At the PBE+D3(BJ) level, NaAg3Li4S4 (sodium silver lithium sulfide) (P-43m) shows a speed of sound (shear waves, polycrystal) of 2.102 km/s and a θD from elastic constants of 271.6 K. Experimentally, the (001) surface of Ta (Im-3m) has a work function of 4.15 eV (single crystal, (001) face). At the DFT (PBEsol) level, the (001) surface of Ta (Im-3m) (16.4 Å film) shows a work function Φ of 3.92 eV. According to PET-OMat-S (machine-learned potential), a neutral vacancy on the P sublattice (V_P) (site 1 of 4) in InGa3P4 (indium gallium phosphide) (R3m) (32-atom supercell, referenced to the pure elements) has a defect formation energy of 3.06 eV. At the SevenNet-0 (machine-learned potential) level, a neutral O vacancy (next to 3 Mg and 1 Zn) in MgZnO2 (Cm) (under -2% of biaxial strain in the (10-10) plane, 32-atom cell, from the pure elements) shows a defect formation energy of 6.00 eV. According to PET-OMat-S (machine-learned potential), the (11-20) facet of CrNiTe2 (chromium nickel telluride) (P-3m1) (t_film = 8.0 Å) has a γ_surf of 0.45 J m⁻². According to DFT (PBEsol), the intermetallic Co2PtPd(110) surface (Pmmm) (t_film = 4.4 Å) has a work function Φ of 5.10 eV. Experiment gives NbS2 (phase not stated) a formation enthalpy of -356 kJ/mol (298.15 K). At the DFT-LDA level, 3R-niobium(IV) sulfide (R3m) (remark: doubtful: it includes the strain energy of another functional's geometry) shows an enthalpy of formation of -1.22 eV per atom. At the DFT (PBE) level, N at the O position (N_O) (site 6 of 6) in W3MoO12 (tungsten molybdenum oxide) (P4) (substituted fraction x = 1/24) shows a total spin moment per cell of 1 μ_B and a maximum local spin moment of 0.417 μ_B. At the DFT (PBEsol) level, Sb at the Ge position (Sb_Ge) in Co3 Ge1 Pd1 Si3 (R3) (substituted fraction x = 1/4) shows a substitution energy of 1.54 eV. Experiment gives AlN (F-43m) a = 4.38 Å (zincblende). Experiment gives AlN (P63mc) a density of 3.23 g/cm³ (typical polycrystalline ceramic). At the r2SCAN meta-GGA level, cubic aluminium nitride (F-43m) shows a unit-cell edge length a of 4.370 Å, a ρ of 3.263 g/cm^3, an average distance from each atom to its closest neighbor of 1.892 Å and a shortest interatomic distance of 1.892 Å. According to rev-vdW-DF2, HfZrSe4 (P-3m1) (under +1.5% of biaxial strain in the (0001) plane) has a unit-cell edge length a of 3.784 Å and a unit cell dimension c of 12.26 Å. At the r2SCAN meta-GGA level, a (001) film of intermetallic Hf2Au (t ≈ 12 Å, outermost Hf atoms replaced with Zr) shows a work function Φ of 4.06 eV. According to HSE06 hybrid DFT, the (010) surface of HfTiO4 (P21212) (7.6 Å film) has an ionization energy of 7.51 eV. According to HSE06 hybrid DFT, a sheet of TiIrBr6 (C2) (1 layer) has a total magnetic moment per atom of 0.12 Bohr magnetons per atom. According to DFT (PBEsol), VMoGe4 (vanadium molybdenum germanide) (P2_1/m) has an enthalpy of formation of -0.24 eV per atom. As measured, Pb0.8Sn0.2Se (alloy, Fm-3m) has a highest zone-centre phonon of 49 cm⁻¹ (film, 300 K, infrared reflectance). At the PET-MAD-S 1.6 (machine-learned potential) level, Pb4SnSe5 (lead tin selenide) (I4/mmm) (remark: without LO-TO splitting) shows a maximum zone-center phonon frequency (no LO-TO splitting) of 147 cm^-1.